Computed values

Formula  Space group  System  Theory  Volume [Å³ per atom]  measured
CsYIn₂Br₃Cl₃  P1  -  MS1  39.8  -
zirconium phosphide (Zr₂P)  P4/nmm  -  r²SCAN  18.6  -
lithium mercury selenide (Li₂HgSe)  Fm3̄m  -  WC  18.8  -
zirconium cobalt silicide (Zr₂CoSi₂)  Immm  -  r²SCAN  15.8  -
strontium aluminum iron oxide (Sr₆AlFeO₂)  Fm3̄m  -  GGA-PBEsol  26.2  -
zirconium aluminum oxide (Zr₂AlO)  P6₃/mmc  -  r²SCAN  16.0  -
wurtz-stannite MgCu₂SiSe₄  -  +1.2% uniaxial strain along [010]  GGA-PBEsol  21.7  unstrained MgCu2SiSe4 (Pmn21): volume 21.98 Å³/atom (293 K, diffraction)
lanthanum yttrium oxide (LaYO₄)  P1  +4.5% biaxial strain in the (010) plane  HSE  15.0  -
YAu2Ge2  I4/mmm  -  optB88-vdW  20.6  -
TiSi  P21/m  -  r²SCAN  14.8  -
ZrAgCd₂ intermetallic  P4/mmm  -  TM  20.0  -
IrIn2  Fm-3m  -  optB88-vdW  22.4  -
Y4SiGeS2  I-4m2  -  PET-OMat-S (machine-learned potential)  23.2  -
yttrium iridium copper carbide (Y₂IrCuC)  P4/mmm  -  HSE  18.7  -
K₂MgC₂O₆  R3̄m  -  MACE-MPA-0 (machine-learned potential)  12.9  -
LaTi2PdAu  I4mm  -  vdW-DF-cx  21.0  -